How well do first-principles methods describe K2Zn(H2P2O7)2·2H2O (P-1)?

Volume. Calculations give 11.49 Å³/atom with r2SCAN. In the lab it is 11.48 Å³/atom (292 K, diffraction).